* LaBiO2Se (010) surface [No. 11], 8.1-Å-thick slab: SevenNet-l3i5 (machine-learned potential) γ_surf 0.51 J/m^2
* Cu2SiS3 (100) surface [No. 44], 10.9-Å-thick slab: DFT-HSE06 γ_surf 0.25 J/m^2
* LaNiGa3 [I4mm], Ba substituting for La, 1 in 5: BEEF-vdW energy of substitution 1.26 eV
* LaAuO3 (100) surface [No. 11], 11.4-Å-thick slab: r2SCAN+rVV10 EA 2.38 eV
* Pd2AsTe (11-20) surface [No. 187], 6.0-Å-thick slab: DFT-HSE06 (remark: doubtful: it includes the strain energy of another functional's geometry) γ_surf 0.52 J/m^2
* CdAs2 [I4122], Sb substituting for As, 1 in 16: DFT (LDA) (remark: doubtful: it includes the strain energy of another functional's geometry) energy of substitution 0.20 eV
* Cd4ZnSTe4 [No. 160], phosphorus substituting for tellurium (P_Te) (site 1 of 4), on 1 of 16 sublattice sites: DFT-PBEsol (remark: doubtful) net spin magnetic moment per cell 0.486 μB, largest single-site spin moment (m_max) 0.055 μB
* In2TeS [Ima2]: DFT-HSE06 heat of formation -0.42 eV/atom
* CoCrO4 [No. 63]: DFT-PBEsol mean atomic volume 10.4 Å³ per atom [measured: volume 11.92 Å³/atom (diffraction)]
* MgAl2O4 [No. 160]: DFT-r2SCAN heat of formation -3.21 eV/atom [measured: MgAl2O4 (spinel, Fd-3m): formation enthalpy -552.6 kcal/mol (298.15 K, equilibrium)]
* InGaAs2 [No. 26]: DFT-HSE06 heat of formation -0.39 eV/atom
* Cu2HgGeSTe3 (010) surface [No. 8], 8.5-Å-thick slab: DFT-PBEsol EA 4.08 eV
* LiAg2PSe4 [No. 121]: r2SCAN+D4 median optical transition energy E_med 4.693 eV, mixing energy relative to Li3PSe4 and Ag3PSe4 in the I-42m structure 7.425 meV/atom
* Sc2NiIn8 [No. 123], neutral boron interstitial (B_i), 33-atom supercell, referenced to the pure elements: PET-MAD-S 1.6 (machine-learned potential) formation energy E_f 1.93 eV
* NiSi2P3 (100) surface [No. 44], 3.5-Å-thick slab: DFT-r2SCAN γ_surf 0.84 J/m^2
* Ti6Cr2C3N5 [No. 1], oxygen substituting for nitrogen (O_N) (site 4 of 5), on 1 of 10 sublattice sites: DFT-PBEsol D(E) averaged from about 0.4 eV below to about 0.4 eV above E_F 0.370 states/eV per atom, spin polarization P close to the Fermi level -2.22 %, net spin magnetic moment per cell 6.833 μB, largest single-site spin moment (m_max) 1.749 μB
* Ti2Ge [No. 129]: optB88-vdW (remark: doubtful: it includes the strain energy of another functional's geometry) heat of formation -0.55 eV/atom
* AuAlS2 (10-10) surface [No. 166], 10.2-Å-thick slab: TASK IP 5.89 eV
* Mg2AlGa3Ge2N8 [Cm]: DFT-PBEsol absorption edge at α = 10 μm⁻¹ 3.408 eV, R at 589 nm 18.60 %, refractive index at a wavelength of 589 nm 2.507, extinction coefficient κ (λ = 589 nm) 0.142, refractive index at a wavelength of 193 nm 2.806, extinction coefficient κ (λ = 193 nm) 1.428
* LaGaAl3 (100) surface [No. 107], 6.4-Å-thick slab: DFT-PBEsol γ_surf 1.08 J/m^2
* NiAl2 [No. 225]: mBEEF D(E) averaged from about 0.4 eV below to about 0.4 eV above E_F 0.428 states/eV per atom
* Co2Pt2NiAl, (110) film, thickness ≈ 8 Å: PBEsol+DMFT maximum long-time d-shell magnetic moment in the paramagnetic phase 1.791 μB, maximum equal-time d-shell moment 1.975 μB
* ZrPtGe (11-20) surface [No. 186], 6.4-Å-thick slab: DFT-PBEsol D(E) averaged from about 0.2 eV below to about 0.2 eV above E_F 0.899 states/eV per atom
* β-Ga2Se3 [Cc], Nb substituting for Ga (site 2 of 2), 1 in 12: DFT-HSE06 energy of substitution 0.97 eV